Calculated properties

## GaAlO3 (R32)
HSEsol results
calculated E$_{g}$: 5.86 eV
observed: GaAlO3 (alloy, R-3c): band gap 6.45 eV (film, XPS energy-loss onset)

## InGaAlP$_{3}$ (P3m1), (11$\bar{2}$0)-oriented surface, 8.0 Å thin film
RPBE+D3 results
calculated E$_{g}$: 1.49 eV

## Mg$_{2}$CdO$_{3}$ (Immm)
DFT-PBEsol results
calculated E$_{g}$: 1.55 eV

## ordered GeS$_{0.5}$Te$_{0.5}$ (R3m), (11$\bar{2}$0)-oriented surface, 8.0 Å thin film
GLLB-SC results
calculated E$_{g}$: 1.39 eV